DFT results

Compound & Symmetry & Case & measured & Method & Remark & Mean atomic volume [Å^3/atom] \\
\hline
FePt2Ni & P4/mmm & +2% uniaxial strain along [001] & - & DFT-PBEsol & - & 13 \\
Li2TaNbO6 & R3 & +0.5% biaxial strain in the (11-20) plane & - & CHGNet 0.3.0 (machine-learned potential) & - & 11 \\
rock salt CsCl & - & - & volume 43.24 Å³/atom (diffraction) & PET-MAD-S 1.6 (machine-learned potential) & - & 43 \\
wurtzite ZnS & P6_3mc & - & volume 19.81 Å³/atom (diffraction) & DFT-PBE & - & 20 \\
AgCu3Ni2Sn2 & Pm & -1% biaxial strain in the (001) plane & - & DFT-PBEsol & - & 14 \\
Zr2GeSiS8 & Pmmm & - & - & DFT-PBEsol & - & 21 \\
Ge2Sn3Si3 & R3m & at 2 GPa & - & MACE-MPA-0 (machine-learned potential) & - & 26 \\
Ag2Al3 & P-3m1 & -3% uniaxial strain along [0001] & - & PET-OMat-S (machine-learned potential) & - & 18 \\
TaSi3Ge4 & P-43m & - & - & DFT-PBEsol & - & 23 \\
InGaN2 & P4/mmm & at 20 GPa & - & SevenNet-l3i5 (machine-learned potential) & - & 11 \\
Ga2NI & P3m1 & - & - & rVV10 & - & 23 \\
C15b MgCu4Sn & - & at 4 GPa & - & DFT-PBEsol & - & 14 \\
tetragonal PbTiO3 & P4mm & - & volume 12.67 Å³/atom (158 K, diffraction) & DFT (r2SCAN) & doubtful: it relaxed to a cell whose proportions differ from the given one's by over 8% & 13 \\
Mn3SnC & P-4m2 & - & - & DFT-PBE & - & 12 \\
Si2CGe & Pmn2_1 & - & - & GFN1-xTB (tight binding) & - & 16 \\
Cs2LiInCl6 & R-3m & -0.8% biaxial strain in the (0001) plane & unstrained Cs2LiInCl6 (R-3m): volume 28.02 Å³/atom (diffraction) & DFT-PBEsol & - & 27 \\
Hf3Nb2N5 & R-3m & at 3 GPa & - & DFT (LDA) & - & 11 \\
Zr3HfO8 & Pmm2 & -1.5% uniaxial strain along [100] & - & SevenNet-l3i5 (machine-learned potential) & - & 12 \\
MoW3S8 & R3m & -0.75% biaxial strain in the (0001) plane & - & GFN1-xTB (tight binding) & - & 17 \\
AgNiSiO4 & P2_12_12_1 & - & - & PBE+U & - & 14 \\
ZrTi2MoN4 & R3m & at 4.5 GPa & - & DFT-PBE & - & 10 \\
Li4AgInSn2 & R-3m & - & - & PET-OMat-S (machine-learned potential) & - & 19 \\
Ta4Si3Ge & Pmmm & at 10 GPa & - & MACE-MPA-0 (machine-learned potential) & - & 15 \\
bcc Ta & - & - & volume 18.06 Å³/atom (diffraction) & DFT-PBEsol & - & 18 \\